compound; symmetry; system; measured; functional; remark; result
rock-salt NSc(001) surface; Fm-3m, #225; 6.8 Å thick; bulk NSc (rock-salt, Fm-3m): smallest direct gap = 2.1 eV; HSE06+D3(BJ); -; computed smallest direct gap 1.196 eV
2H-SSeW; -; freestanding sheet, 2L; -; r²SCAN+D3(BJ); doubtful; electron affinity 4.76 eV
NaRuO2; R-3m; -; volume = 10.84 Å³/atom (diffraction); PET-OMat-S (machine-learned potential); -; volume 11.1 Å³/atom
AsGa3P2; Cm, #8; -; -; DFT (r2SCAN); -; "lattice constant a 12.95 Å; lattice constant b 3.905 Å; lattice constant c 11.04 Å"
AlNi; -; thin (110)-oriented layer, around 8 angstroms thick, outermost aluminum swapped out for silicon; -; DFT-PBEsol; -; work function 5.04 eV
RuY3(010) surface; Pnma, #62; 9.1 Å thick; -; rev-vdW-DF2; doubtful: it includes the strain energy of another functional's geometry; surface energy 1.15 J/m2
rutile O2Ti(001) surface; -; 7.4 Å thick; O2Ti (rutile, P42/mnm): mean surface energy = 2.2 J/m² (anhydrous surface); DFT-PBE; doubtful: it includes the strain energy of another functional's geometry; surface energy 1.54 J/m2
CdHgS3Zn(010) surface; Imm2, #44; 4.0 Å thick; -; PBE+D3(BJ); -; computed band gap 1.94 eV
NiCuAl; P3m1; neutral N interstitial, 27-atom cell, from the pure elements; -; MS2; doubtful: it includes the strain energy of another functional's geometry; formation energy 0.70 eV
MgS4Zn3; Pm, #6; substitutional As impurity at the S site (site 1 of 4), 1-in-16 replacement; -; DFT (LDA); -; "net spin moment of the cell 1 μB; largest spin moment on one atom 0.504 μB"
CsF2K; P4/mmm, #123; neutral Cs vacancy defect, 32-atom simulation cell; -; DFT-PBEsol; -; "net spin moment of the cell 1 μB; largest spin moment on one atom 0.081 μB"
Mg2SnGeO6; R3; In substituting for Ge, 1 in 4; -; PBEsol+D3; -; "net spin moment of the cell 1 μB; largest spin moment on one atom 0.099 μB"
PbSO3; P21/m; -; PbSO3 (phase not stated): formation enthalpy = -669.9 kJ/mol (298 K); DFT (LDA); doubtful: it includes the strain energy of another functional's geometry; formation energy -1.57 eV/atom
As2Ga2In2PSb; C2, #5; -; -; revPBE+D3(BJ); doubtful: it includes the strain energy of another functional's geometry; energy of mixing from In2Ga2PAs3 and In2Ga2PSb3 in the C2 structure 6.156 meV/atom
Fe3Ni2(001) surface; C2/m, #12; 5.5 Å thick; -; DFT-PBE; -; "mean distance to the nearest neighbour 2.433 Å; distance between the film's outermost nuclei 4.215 Å; shortest distance between two atoms 2.425 Å"
C2Na2Pd; P-3m1, #164; -; -; PET-MAD-S 1.6+D3(BJ) (machine-learned potential); -; volume 17.3 Å³/atom
SSeSn; Pm, #6; -; SSeSn (alloy, P-3m1): band gap = 1.59 eV (nanostructure, diffuse reflectance); GLLB-SC; -; computed band gap 1.51 eV
CeCu2Ge2; I4/mmm, #139; -; ordered moment = 1.05 μB (for Ce, in an incommensurate, amplitude-modulated structure, at 1.6 K, by neutron diffraction); DFT-PBE; -; largest spin moment on one atom 0.620 μB
Co4Si3SnV4; P-43m, #215; -; -; DFT-PBE; -; formation energy -0.42 eV/atom
S3Sb4Te3; P1, #1; -; -; PBE+D3(BJ); -; "lattice constant a 4.074 Å; lattice constant b 7.047 Å; lattice constant c 9.895 Å"
beta-N4Si3; P63/m, #176; -; N4Si3 (amorphous): band gap = 5.0 eV (298 K); DFT (LDA); -; computed band gap 4.17 eV
LiS2Y; R-3m, #166; substitutional Ti impurity at the Y site, doped with 25% titanium; -; DFT-PBE; -; "computed widest gap near the Fermi level 1.194 eV; computed gap between filled and empty levels 0.000 eV"
CdO3Zn2; Cm, #8; substitutional Mn impurity at the Zn site (site 4 of 4), doped with 8.33% manganese; -; DFT-PBEsol; doubtful: the moment doesn't fit the electron count, so bands are partly filled on this k-mesh; computed gap between filled and empty levels 0.000 eV
In2GaP3; Imm2; -; -; DFT (LDA); -; volume 23.0 Å³/atom
CoNiSi2; P21; (100) surface, 13.2 Å film; -; AM05; doubtful: it includes the strain energy of another functional's geometry; surface energy 2.48 J/m2
Al; -; -; volume = 16.60 Å³/atom (diffraction); EAM (force field); -; volume 16.4 Å³/atom
B11 AgZr(110) surface; -; 9.7 Å thick; -; EAM (force field); -; surface energy 1.30 J/m2
HfO6RuSr2; I4/m, #87; substitutional Pb impurity at the Sr site, 1-in-6 replacement; -; DFT (r2SCAN); -; "density of states within about 0.4 eV of the Fermi level 0.237 states/eV per atom; spin polarisation near the Fermi level -99.12 %; net spin moment of the cell 6 μB; largest spin moment on one atom 1.129 μB"
CdH4O4Zn; P2/m, #10; freestanding sheet, 1 ML; -; r²SCAN+D3(BJ); -; electron affinity 1.46 eV
In2SSe; P3m1, #156; freestanding sheet, 2L; -; PBE+D3(BJ); -; electron affinity 4.49 eV
Al2CoNi(001) surface; P21, #4; 4.6 Å thick; -; PET-OMat-S (machine-learned potential); -; surface energy 1.78 J/m2
BaGaLi3Te4; P-43m, #215; -; -; DFT-PBEsol; -; lattice constant a 6.639 Å